Compound  Symmetry  Case  observed  Theory  Average volume per atom [Å3/atom]
Bi$_2$Os$_2$O$_7$  Fd$\bar{3}$m, cubic  (001)-plane biaxial strain: +0.75%  -  DFT (PBEsol)  12.7
Cs$_2$AgTaS$_4$  Fddd, orthorhombic  +3% axial strain in the [001] direction  unstrained Cs2AgTaS4 (Fddd): volume 32.40 Å³/atom (diffraction)  DFT (PBEsol)  32.1
GaAlP2  Cm  +1.6% biaxial strain in the (001) plane  -  PET-MAD-S 1.6 (machine-learned potential)  20.8
TaPt3  Pmmn  -2% biaxial strain in the (001) plane  unstrained TaPt3 (Pmmn): volume 15.39 Å³/atom (diffraction)  DFT (PBEsol)  15.0
2H-SnS2  P-3m1  -  -  PET-OMat-S+D3(BJ) (machine-learned potential)  22.6
Ti$_4$CoNi$_3$Si$_4$  Pm, monoclinic  (001)-plane biaxial strain: +1%  -  DFT-LDA  12.5
K$_2$CrI$_6$O$_{18}$  P$\bar{1}$, triclinic  -  -  PBE+U  16.3
BaPbHf$_2$O$_6$  P4/mmm, tetragonal  (001)-plane biaxial strain: -2.4%  -  DFT (PBEsol)  13.6
spinel magnesium orthogermanate  -  (110)-plane biaxial strain: -1%  unstrained Mg2GeO4 (Fd-3m): volume 10.01 Å³/atom (diffraction)  DFT (PBEsol)  9.9
InGa$_4$P$_3$As$_2$  R3m, rhombohedral  (10$\bar{1}$0)-plane biaxial strain: +2%  -  GFN1-xTB (tight binding)  24.0
potassium fluoride (KF)  Fm$\bar{3}$m, cubic  -  volume 19.11 Å³/atom (diffraction)  DFT-LDA  17.1
Pd  Fm-3m  at 6 GPa  Pd (Fm-3m) at ambient pressure: volume 14.75 Å³/atom (diffraction)  r2SCAN+SOC  14.5
monoclinic Li2ZrO3  C2/c  -3% biaxial strain in the (001) plane  -  rigid-ion Morse (force field)  9.7
Ba$_2$ZrPbO$_6$  P4/mmm, tetragonal  (110)-plane biaxial strain: -0.5%  -  DFT (PBE)  15.5
YSc$_6$N$_7$  C2/m, monoclinic  (010)-plane biaxial strain: -1%  -  DFT (PBE)  11.8
NbRu  P4/mmm, tetragonal  -1% axial strain in the [110] direction  unstrained NbRu (P4/mmm): volume 15.21 Å³/atom (diffraction)  DFT (PBE)  16.1
GeSi$_2$  Imm2, orthorhombic  pressurized to 1 GPa  -  Tersoff (force field)  20.6
trigonal tellurium  -  -1.2% axial strain in the [1$\bar{1}$00] direction  unstrained Te (P3121): volume 33.94 Å³/atom (diffraction)  DFT (PBEsol)  31.5
BaSrZr2O6  P4/mmm  +1% biaxial strain in the (001) plane  -  DFT (PBEsol)  14.6
LaLuAl$_2$O$_6$  P4/mmm, tetragonal  pressurized to 10 GPa  -  PET-OMAD-S (machine-learned potential)  9.9
ordered CuS$_{0.75}$Se$_{0.25}$  P3m1, trigonal  -  -  DFT (PBE)  18.6
HgTe  P63/mmc  -  HgTe (F-43m): volume 33.85 Å³/atom (diffraction)  PET-OMat-S (machine-learned potential)  35.7
thortveitite-type yttrium disilicate  -  +1% axial strain in the [010] direction  unstrained Y2Si2O7 (C2/m): volume 12.92 Å³/atom (280 K, diffraction)  DFT (PBE)  13.4
baddeleyite (zirconia)  -  -  volume 11.88 Å³/atom (diffraction)  rigid-ion Morse (force field)  11.8